Simulation summary

Cs₃TeO₄H (space group P4̄3m) was studied in AM05 (remark: doubtful), where its ⟨ε_∞⟩ equals 2.877 and its n_avg (long-wavelength limit, mean over directions) equals 1.696.
KAlSeTe (space group I212121) was studied in PET-MAD-S 1.6 (machine-learned potential), where its atomic volume equals 32.8 Å³/atom.
wurtzite ZnTe (space group P63mc) was studied in WC, where its theoretical energy band gap equals 1.18 eV. As measured, ZnTe (P63mc) has a band gap of 2.3 eV (nanostructure, micro-photoluminescence of single nanowires at room temperature).
Within r²SCAN+SOC, Ag5Sn (space group R32) is found to have an atomic volume of 18.2 Å³/atom.
alpha-rhombohedral boron (P = 10 GPa) was studied in PET-OMAD-S (machine-learned potential), where its atomic volume equals 6.8 Å³/atom. Measurements on B (R-3m) at ambient pressure find a volume of 7.32 Å³/atom (diffraction).
InAuScLi (space group F4̄3m) was studied in PET-MAD-S 1.6 (machine-learned potential) (remark: without LO-TO splitting), where its maximum zone-center phonon frequency (no LO-TO splitting) equals 327 1/cm.
Zn₂CdMg₅O₈ (space group P4/mmm) (P = 10 GPa) was studied in GW (G0W0@r²SCAN), where its theoretical energy band gap equals 2.94 eV.
Mo3S3Se2Te (space group Cm) was studied in r²SCAN+D3(BJ), where its atomic volume equals 20.1 Å³/atom.
CdAsP (space group I2₁2₁2₁) was studied in LDA (remark: doubtful: it includes the strain energy of another functional's geometry), where its ΔH_mix relative to CdAs₂ (I4122) and CdP₂ (I4122) equals 20.23 meV atom⁻¹.
Within HSE06, Al₂Ga₂PN₃ (space group P3m1) (remark: doubtful: it includes the strain energy of another functional's geometry) is found to have a formation energy of -0.60 eV/atom.
Pd5Ag2Cu (space group I4/mmm) was studied in PBEsol, where its Hill-averaged shear modulus G_H equals 57.43 GPa, its VRH Young's modulus equals 155.3 GPa, its elastic stiffness constant C11 equals 274.0 GPa, its elastic stiffness constant C12 equals 100.6 GPa, its elastic stiffness constant C13 equals 152.7 GPa and its elastic stiffness constant C33 equals 220.1 GPa.
Within SG4, BiSr₂LiO (space group P4/mmm) is found to have a Hill-averaged shear modulus G_H of 36.92 GPa, a VRH Young's modulus of 88.06 GPa, an elastic stiffness constant C11 of 101.0 GPa, an elastic stiffness constant C12 of 21.02 GPa, an elastic stiffness constant C13 of 29.48 GPa and an elastic stiffness constant C33 of 70.81 GPa.
HfSi₇ (space group Fm3̄m) was studied in PET-OMat-S (machine-learned potential), where its formation energy equals 0.25 eV/atom.
Cu₂Ni (space group I4/mmm) was studied in PBEsol (remark: without LO-TO splitting), where its maximum zone-center phonon frequency (no LO-TO splitting) equals 261 1/cm.
ZnSn₂Mg₃O₆ (space group Pm) was studied in r²SCAN+rVV10, where its m_h* (harmonic average over directions) equals 1.843 m₀, its Hill-averaged shear modulus G_H equals 51.70 GPa, its VRH Young's modulus equals 134.8 GPa, its Hill-averaged Poisson ratio equals 0.303 and its polycrystalline P-wave velocity equals 5.952 km/s.
Sc₂N (space group P6₃mc) (+3.6% biaxial strain parallel to (112̄0)) was studied in r²SCAN (remark: without LO-TO splitting), where its maximum zone-center phonon frequency (no LO-TO splitting) equals 451 1/cm.